ordered In0.25Al0.75Sb (I-42m), V_Al^× center (site 1 of 2), 32-atom cell | BEEF-vdW | computed widest gap near the Fermi level 0.787 eV | computed gap between filled and empty levels 0.000 eV
RaHfS3 (Amm2), F_i^× center, 30-atom cell | r2SCAN meta-GGA | computed widest gap near the Fermi level 1.138 eV | computed gap between filled and empty levels 0.000 eV
AgNCO (P2_1/m), V_O^× center, 32-atom cell | vdW-DF3-opt2 | computed widest gap near the Fermi level 2.174 eV | computed gap between filled and empty levels 2.174 eV
kyanite (Al2SiO5) (P-1) | DD-RSH-CAM | computed widest gap near the Fermi level 10.16 eV | computed gap between filled and empty levels 10.16 eV [expt.: band gap = 9.4 eV (kyanite, 300 K, normal-incidence specular reflectance)]
hexagonal diamond Si (P6_3/mmc), Pt_Si center, 1 in 48 | r2SCAN meta-GGA | computed widest gap near the Fermi level 0.284 eV | computed gap between filled and empty levels 0.284 eV [expt.: undoped Si (4-layer polytype, P63/mmc): band gap = 1.2 eV (optical transmission)]
Al2B4PAs5 (Cm) | HSE06 hybrid DFT | computed widest gap near the Fermi level 1.213 eV | computed gap between filled and empty levels 1.213 eV
β-NiB4O7, Al_B center (site 2 of 2), 1 in 16 | HSE06 hybrid DFT (remark: doubtful) | computed widest gap near the Fermi level 4.707 eV
scheelite-type BaMoO4 (I4_1/a), Sn_Mo center, 1 in 8 | DD-r2SCANH (remark: doubtful: the run may have ended in a false, metastable or unconverged electronic or spin state) | computed widest gap near the Fermi level 3.789 eV | computed gap between filled and empty levels 0.000 eV [expt.: undoped BaMoO4 (I41/a): band gap = 4.43 eV (Urbach fit of absorption edge)]
ScIn2AlO6 (C2/m) | HSE12s | computed widest gap near the Fermi level 3.693 eV | computed gap between filled and empty levels 3.693 eV
ZnWO4 (P2/c), Ti_W center, 1 in 4 | HSE06 hybrid DFT (remark: doubtful) | computed widest gap near the Fermi level 2.255 eV
ZnTe (F-43m), Nb substituting for Zn, 1 in 16 | HSE06 hybrid DFT | computed widest gap near the Fermi level 0.854 eV | net spin moment of the cell 3 μB | largest spin moment on one atom 1.851 μB [expt.: undoped ZnTe (zinc blende, F-43m): band gap = 2.25 eV]
KLaTi2O6 (C2/m), V_O^× center (2-fold site), 30-atom cell | DD-r2SCANH | computed widest gap near the Fermi level 3.934 eV | computed gap between filled and empty levels 2.679 eV
ZrPtSe4 (C2/m) | HSE06+D3(BJ) | computed widest gap near the Fermi level 0.985 eV | computed gap between filled and empty levels 0.985 eV
MgZn5O6 (P-4m2) | r2SCAN+rVV10 | computed widest gap near the Fermi level 1.425 eV | computed gap between filled and empty levels 1.425 eV
In2GaPAs2 (P1) | HSE06 hybrid DFT | computed widest gap near the Fermi level 0.917 eV | computed gap between filled and empty levels 0.917 eV
fergusonite LuNbO4, Mn_Lu center, 1 in 4 | r2SCAN+rVV10 (remark: doubtful) | computed widest gap near the Fermi level 1.173 eV
SrRuCoO6 (P312), V_O^× center, 27-atom cell | HSE03 | computed widest gap near the Fermi level 0.922 eV | computed gap between filled and empty levels 0.922 eV | net spin moment of the cell 5 μB | largest spin moment on one atom 1.371 μB
CdHg2S3 (Cm) | HSE06 hybrid DFT | computed widest gap near the Fermi level 0.964 eV | computed gap between filled and empty levels 0.964 eV
orthorhombic MgSnN2, tin-site vanadium, 1 in 8 | AM05+U | computed widest gap near the Fermi level 1.303 eV | computed gap between filled and empty levels 0.188 eV [expt.: undoped MgSnN2 (alloy, Fm-3m): band gap = 2.3 eV]
CaTl2Br4 (P-1) | B1WC | computed widest gap near the Fermi level 4.111 eV | computed gap between filled and empty levels 4.111 eV
Sc4GaAl3N8 (Cm), Si_N center (site 6 of 8), 1 in 24 | DD-r2SCANH | computed widest gap near the Fermi level 1.364 eV | computed gap between filled and empty levels 1.364 eV | net spin moment of the cell 1 μB | largest spin moment on one atom 0.102 μB
Ca2SnS4 (Pbam), V_Ca^× center, 28-atom cell | DD-PBE0 | computed widest gap near the Fermi level 1.113 eV | computed gap between filled and empty levels 0.000 eV | net spin moment of the cell 1.999 μB | largest spin moment on one atom 0.200 μB [expt.: undoped Ca2SnS4 (orthorhombic): band gap = 2.32 eV]
ordered Ga0.125Al0.875P (P-42m) | r2SCAN meta-GGA | computed widest gap near the Fermi level 1.928 eV | computed gap between filled and empty levels 1.928 eV
K2P3 (Fddd) | RS-DDH | computed widest gap near the Fermi level 2.395 eV | computed gap between filled and empty levels 2.395 eV
ordered Ge0.125Si0.875 (Pmma), Ga_Si center (site 4 of 5), 1 in 28 | SCAN | computed widest gap near the Fermi level 0.549 eV | computed gap between filled and empty levels 0.000 eV
Sn3GeO8 (Cm), neutral Ge interstitial, 36-atom cell | r2SCANh (remark: doubtful: the moment doesn't fit the electron count, so bands are partly filled on this k-mesh) | computed widest gap near the Fermi level 2.138 eV | computed gap between filled and empty levels 0.000 eV | net spin moment of the cell 0.750 μB | largest spin moment on one atom 0.197 μB
LaGaSe2 (C2), V_La^× center, 32-atom cell | HSE06 hybrid DFT | computed widest gap near the Fermi level 0.647 eV | computed gap between filled and empty levels 0.000 eV
K2HfH6 (P-62m), Na_K center, 1 in 12 | DD-r2SCANH | computed widest gap near the Fermi level 6.128 eV | computed gap between filled and empty levels 6.128 eV
In2Al6P5As3 (P3m1), neutral In vacancy (next to 4 P), 64-atom cell | optB86b-vdW (remark: doubtful: the moment doesn't fit the electron count, so bands are partly filled on this k-mesh) | computed widest gap near the Fermi level 0.867 eV | computed gap between filled and empty levels 0.000 eV
YInSe2 (R-3m), V_Se^× center, 28-atom cell | HSE06 hybrid DFT | computed widest gap near the Fermi level 1.058 eV | computed gap between filled and empty levels 1.058 eV
CsCdInP2 (C2/m) | HSE06 hybrid DFT | computed widest gap near the Fermi level 1.228 eV | computed gap between filled and empty levels 1.228 eV
RbLaTl2Br6 (R3), Cs substituting for Rb, 1 in 4 | SG4 | computed widest gap near the Fermi level 3.480 eV | computed gap between filled and empty levels 3.480 eV